With PBEsol+SOC, we obtain for monoclinic BrIP<sub>2</sub>Pb<sub>4</sub> (P2/m) a volume of 29.3 Å³ per atom.
With DFT (PBEsol), we obtain for tetragonal PdRhSc<sub>2</sub> (P4/mmm) a volume of 16.8 Å³ per atom.
With MACE-MPA-0 (machine-learned potential), we obtain for tetragonal ZrSb<sub>2</sub> (zirconium diantimonide) (I4/mcm) a volume of 24.5 Å³ per atom. As measured, ZrSb2 (Pnnm) has a volume of 24.13 Å³/atom (diffraction).
With hybrid DFT (HSE06), we obtain for orthorhombic Ga<sub>2</sub>SSe<sub>2</sub> (Imm2) a volume of 24.5 Å³ per atom.
Calculations on orthorhombic Hg<sub>3</sub>STe<sub>2</sub> (Imm2) with PET-MAD-S 1.6 (machine-learned potential) yield a volume of 32.1 Å³ per atom.
Calculations on YPd2As2 (P-3m1) with OFR2 yield a volume of 19.2 Å³ per atom.
With r2SCAN+SOC, we obtain for Rb2SiF2Cl4 (C2/m) a volume of 25.0 Å³ per atom.
Calculations on tetragonal Al<sub>3</sub>NP<sub>2</sub> (P-4m2) (+3% strain applied along the [001] axis) with DFT (r2SCAN) yield a volume of 16.6 Å³ per atom.
Calculations on monoclinic Hg<sub>3</sub>Se<sub>4</sub>Te<sub>2</sub>Zn<sub>3</sub> (Cm) (under 0.5 GPa) with PET-OMat-S+D3(BJ) (machine-learned potential) yield a volume of 27.6 Å³ per atom.
Calculations on orthorhombic Ba<sub>2</sub>GeMg<sub>2</sub>Si (Pmc2<sub>1</sub>) with DFT (r2SCAN) yield a volume of 28.2 Å³ per atom.
Calculations on hexagonal In<sub>2</sub>LaNi<sub>4</sub>Y (P-6m2) with DFT (r2SCAN) yield a volume of 18.8 Å³ per atom.
Calculations on rhombohedral Al<sub>7</sub>GaN<sub>4</sub>P<sub>4</sub> (R3m) with DFT (PBEsol) yield a volume of 15.0 Å³ per atom.
With TM, we obtain for tetragonal Cu<sub>2</sub>GaTi (P4/mmm) a volume of 13.4 Å³ per atom.
Calculations on orthorhombic Co<sub>2</sub>InZr (Immm) with PET-OMat-S (machine-learned potential) yield a volume of 15.5 Å³ per atom.
With DFT (PBEsol), we obtain for cubic LiMgPtSn (F-43m) a volume of 16.5 Å³ per atom. When it is measured, the volume is 16.36 Å³/atom (diffraction).
With DFT (r2SCAN), we obtain for gamma′-trinickel aluminide a volume of 11.0 Å³ per atom.